Calculated properties

Compound & Space group & Case & experiment & Functional & Remark & Result \\
\hline
MoZrN$_2$ & P-6, No. 174 & - & - & DFT (PBE) & - & calculated bandgap 0.0 eV \\
HfSrO$_3$ & P4mm, No. 99 & under 10 GPa & HfSrO3 (cubic perovskite, Pm-3m) at ambient pressure: band gap 6.1 eV & HSEsol & - & calculated bandgap 5.3 eV \\
zinc-blende SnGe & - & under 4 GPa & - & DFT (PBEsol) & - & density 5.930 g/cm^3; average distance from each atom to its closest neighbor 2.591 angstrom; closest interatomic contact involving tin 2.591 angstrom \\
SnGe$_7$ & R3, No. 146 & biaxial ε$_∥$ = +3.6%, (0001) plane & - & GFN1-xTB (tight binding) & - & volume 24 Å³/atom \\
Sn$_4$GeSi$_7$ & Cm, No. 8 & under uniaxial strain of +1% in the [010] direction & - & PET-OMat-S (machine-learned potential) & - & volume 26 Å³/atom \\
wolframite-type WNiO$_4$ & - & - & volume 10.65 Å³/atom (diffraction) & PET-OMat-S (machine-learned potential) & - & volume 11 Å³/atom \\
Mn2NiAuSb2 & R3m & +1% biaxial strain in the (0001) plane, other dimensions held & - & PET-OMat-S (machine-learned potential) & - & total energy per atom referenced to zero strain 2.389 meV per atom; average in-plane stress (σ$_{xx}$ + σ$_{yy}$)/2 (tensile > 0) 1.907 GPa \\
Ge$_2$BiSbTe$_5$ & R3m, No. 160 & - & - & DFT (LDA) & - & ΔH$_f$ -0.1 eV per atom \\
Ge$_2$Si$_3$ & R3m, No. 160 & sheared by +1.2% between the [11-20] and [0001] axes & - & Tersoff (force field) & - & total energy per atom referenced to zero strain 0.472 meV per atom; stress in shear 0.600 GPa \\
Al$_2$GaScN$_4$ & P4mm, No. 99 & under uniaxial strain of -1% in the [100] direction & - & DFT (PBE) & without LO-TO splitting & ω$_{max}$(Γ) 727 cm⁻¹ \\
GaSc$_2$N$_3$ & P-3m1, No. 164 & lattice parameters set to Sc$_2$InN$_3$ values & - & DFT (PBE) & - & elastic modulus C$_{11}$ 283.3 GPa; elastic modulus C$_{12}$ 79.22 GPa; elastic modulus C$_{13}$ 27.69 GPa; elastic modulus C$_{33}$ 320.6 GPa; elastic modulus C$_{44}$ 36.92 GPa \\
AlGa$_3$O$_6$ & R3, No. 146 & biaxial ε$_∥$ = +2%, (0001) plane & - & DFT (PBE) & - & m$_e$* 0.24 m_e \\
NiPdBaAs$_2$ & I-4m2, No. 119 & biaxial ε$_∥$ = +0.5%, (110) plane & - & vdW-DF & - & volume 23 Å³/atom \\
anti-ReO3 Cu$_3$N & - & -3.6% [001] uniaxial strain, lateral dimensions fixed & - & DFT (PBEsol) & - & lowest optical phonon frequency at Γ (imaginary shown as negative) 83.05 cm⁻¹ \\
bcc V & - & under 5 GPa & V (Im-3m) at ambient pressure: volume 13.86 Å³/atom (diffraction) & SCAN & - & volume 13 Å³/atom \\
Al$_4$GaInP$_6$ & C222, No. 21 & under uniaxial strain of -0.75% in the [010] direction & - & GLLB-SC & - & harmonic average of the effective mass of holes over crystal directions 0.348 m_e \\
Nb$_2$SiAs & P6$_3$/mmc, No. 194 & - & - & DFT (PBEsol) & - & ΔH$_f$ -0.5 eV per atom \\
GeSiO4 & P321 & +2% biaxial strain in the (0001) plane, other dimensions held & - & DFT (r2SCAN) & - & average distance from each atom to its closest neighbor 1.662 angstrom; shortest bond length from O to its first coordination sphere 1.608 angstrom; longest center-to-vertex distance in the O coordination polyhedron 1.745 angstrom \\
Cd$_2$SSe & P4/mmm, No. 123 & biaxial ε$_∥$ = +2%, (001) plane & - & PET-MAD-S 1.6 (machine-learned potential) & - & total energy per atom referenced to zero strain 6.523 meV per atom; average in-plane stress (σ$_{xx}$ + σ$_{yy}$)/2 (tensile > 0) 2.309 GPa \\
PbLaP & P-6m2, No. 187 & - & - & DFT (PBEsol) & - & mean density of states in a window of roughly ±0.2 eV centred on E$_F$ 0.488 states/eV per atom; average Fermi velocity 6.071 10⁵ m/s \\
PbCO4 & P4/nbm & - & - & DFT (LDA) & - & calculated bandgap 0.0 eV \\
Ni$_3$FeAgLiO$_8$ & R3m, No. 160 & - & - & DFT (PBEsol) & - & net magnetization 0.0 μ_B/atom \\
Ga$_5$P$_3$As$_2$ & R3m, No. 160 & biaxial ε$_∥$ = -2.25%, (0001) plane & - & DFT (PBE) & - & volume 21 Å³/atom \\
GeTiO$_3$ & Pm-3m, No. 221 & - & - & mBJ & doubtful & m$_e$* 0.76 m_e \\